Calculated properties

BaHo2ZnO5 [Pnma] was studied in BLYP, where its ΔHf equals -2.98 eV/atom.
In the lab, PbTe (Fm-3m) shows a = 6.46 Å (single crystal, 300 K). Within BLYP, B1 PbTe is found to have a cell parameter a of 6.736 Å.
Within revPBE+D3, rhombohedral TiF3 [R-3c] is found to have a net magnetization of 0.25 μ_B/atom.
L21 Ru2VGe was studied in AM05, where its spin contribution to the V magnetic moment equals 0.81 Bohr magnetons.
CsGdZnTe3 [Cmcm] was studied in AM05, where its ΔHf equals -1.09 eV/atom.
Measurements on ZrMo2 (Fd-3m) find a = 7.59 Å (C15 Laves, polycrystal). Within PBE+D3, C15 ZrMo2 [Fd-3m] is found to have a cell parameter a of 7.536 Å.
When InSb2S4Cl (C2/m) is measured, the band gap is 1.8 eV (UV-vis diffuse reflectance). Within G0W0 from HSE06, InSb2S4Cl [C2/m] (geometry optimized at the r²SCAN+rVV10 level) is found to have a calculated minimum vertical gap between the valence and conduction bands of 2.57 eV.
In experiments on NiTiO3 (R-3), the saturation moment per atom is 0.446 μB (in a saturating field, 1.5 K, pulsed-field magnetisation). ilmenite NiTiO3 was studied in AM05 (remark: in its own antiferromagnetic order), where its net magnetization equals 0.00 μ_B/atom.
When LuNi2B2C (I4/mmm) is measured, a = 3.472 Å (298 K). LuNi2B2C [I4/mmm] was studied in MS2, where its cell parameter a equals 3.437 Å and its c-axis length equals 10.512 Å.
In the lab, GaN (F-43m) shows a band gap of 3.3 eV (zincblende, 0 K). Within BLYP, zinc-blende GaN is found to have a calculated minimum vertical gap between the valence and conduction bands of 1.43 eV.
corundum-type Mg4Ta2O9 [P-3c1] was studied in r²SCAN0 (remark: the highest polar mode's), where its TO phonon frequency at Γ equals 795 cm⁻¹.
In experiments on AlAs (F-43m), the electronic permittivity is 8.2 (zinc-blende). zinc-blende AlAs [F-43m] was studied in DFT (r2SCAN), where its electronic part of the relative permittivity (εel) equals 8.21.
Experimentally, TlInTe2 (I4/mcm) has a volume of 32.28 Å³/atom (diffraction). Within SCAN, tetragonal TlInTe2 [I4/mcm] is found to have an average volume per atom of 33.5 Å³/atom.
Within r²SCAN+rVV10, EuCdGeS4 [Ama2] is found to have a cell parameter a of 10.137 Å, a unit-cell parameter b of 10.053 Å and a c-axis length of 6.450 Å.
Measurements on Fe2SiO4 (Pnma) find a volume of 10.91 Å³/atom (77 K, diffraction). Fe2SiO4 [Pnma] was studied in optB88-vdW, where its average volume per atom equals 10.8 Å³/atom.
Measurements on CuAl2O4 (Fd-3m) find a volume of 9.40 Å³/atom (diffraction). CuAl2O4 [Fd-3m] was studied in DFT (PBEsol), where its average volume per atom equals 9.4 Å³/atom.
YAuGe [P63mc] was studied in revTPSS, where its ΔHf equals -0.89 eV/atom.
As measured, Sc (P63/mmc) has a C33 of 106.9 GPa (hcp, single crystal, 298 K), a C44 of 27.5 GPa (single crystal, 300 K) and a C66 of 29.8 GPa (hcp, 300 K). hcp Sc was studied in vdW-DF3-opt2, where its second-order elastic constant C33 equals 106 GPa, its second-order elastic constant C44 equals 31.6 GPa and its second-order elastic constant C66 equals 33.5 GPa.
Experimentally, CdGa2S4 (I-4) has a volume of 22.37 Å³/atom (diffraction). Within vdW-DF3-opt2, cadmium thiogallate (CdGa2S4) is found to have an average volume per atom of 22.4 Å³/atom.
Within HSE06+D3, MgIn2S4 [Imma] is found to have a ΔHf of -1.02 eV/atom.
NaVSi2O6 [C2/c] was studied in SCAN (remark: in its own antiferromagnetic order), where its net magnetization equals 0.00 μ_B/atom.
tetragonal KO2 [I4/mmm] was studied in HSE06+D3, where its calculated minimum vertical gap between the valence and conduction bands equals 2.61 eV.
As measured, NaBrO3 (P213) has a shear modulus of 16.69 GPa (cubic, single crystal, 300 K, Hill average of single-crystal constants, adiabatic, ultrasonic pulse), a Poisson's ratio of 0.265 (cubic, single crystal, 298 K, Hill average of single-crystal constants, adiabatic, ultrasonic pulse), a C11 of 54.5 GPa (cubic, single crystal, 298 K) and a C12 of 17.64 GPa (single crystal, 298 K). NaBrO3 [P213] was studied in SCAN, where its isotropic modulus of rigidity equals 21.2 GPa, its aggregate Young's modulus equals 53.2 GPa, its Poisson's ratio of a randomly oriented polycrystal equals 0.255, its second-order elastic constant C11 equals 69.6 GPa, its second-order elastic constant C12 equals 19.4 GPa and its second-order elastic constant C13 equals 19.4 GPa.
Experiment gives PdGa (P213) a formation enthalpy of -143.2 kJ/mol (powder, direct synthesis calorimetry). FeSi-type PdGa was studied in rVV10, where its ΔHf equals -0.58 eV/atom.